IrPt [Pmmn, orthorhombic], point defect Co_Pt, substitution level 1/16
functional: PBEsol
cell length a: 2.738 Å
lattice parameter b: 3.850 Å
cell length c: 5.470 Å
mean distance between the dopant and its 12 nearest neighbours: 2.704 Å
relative change in volume per atom: -0.845 %

trigonal Se [P3221]
functional: PBEsol
cell length a: 4.031 Å
cell length c: 5.132 Å
measured: a = 4.366, c = 4.954 Å (powder, X-ray diffraction reference card)

MoFeP [Pnma]
functional: PBE
cell length a: 5.892 Å
lattice parameter b: 3.673 Å
cell length c: 6.719 Å
mass density: 8.349 g/cm3
nearest-neighbor distance averaged over all atoms: 2.289 Å
minimum interatomic distance: 2.217 Å

YCo₂Au₂As₂ [Pm, monoclinic]
functional: PBEsol
cell length a: 7.435 Å
lattice parameter b: 3.731 Å
cell length c: 8.300 Å
mass density: 10.89 g/cm3
nearest-neighbor distance averaged over all atoms: 2.466 Å
conventional unit-cell parameter β: 96.14 deg

Hf₃ZrSe₈ [P2/m, monoclinic], point defect Bi_Se (site 3 of 4), substitution level 1/16
functional: PBE+D3(BJ)
cell length a: 6.427 Å
lattice parameter b: 3.686 Å
cell length c: 12.39 Å
mean distance between the dopant and its 3 nearest neighbours: 3.055 Å
relative change in volume per atom: 0.621 %

BaSr₃Cu₂O₆ [C2, monoclinic]
functional: PBEsol
cell length a: 5.337 Å
lattice parameter b: 12.61 Å
cell length c: 5.337 Å
conventional unit-cell parameter β: 96.01 deg

Ta2Nb3CN4 [P3m1], O substituting for C, 1 in 4
functional: PBE
cell length a: 2.969 Å
cell length c: 14.44 Å
mean distance between the dopant and its 6 nearest neighbours: 2.265 Å
relative change in volume per atom: -0.232 %

Co₄GeSi₃ [R3, rhombohedral], point defect Al_Co (next to 6 Co, 1 Ge and 6 Si), substitution level 1/16
functional: PBE
cell length a: 6.369 Å
cell length c: 7.905 Å
mean distance between the dopant and its 13 nearest neighbours: 2.621 Å
relative change in volume per atom: 2.168 %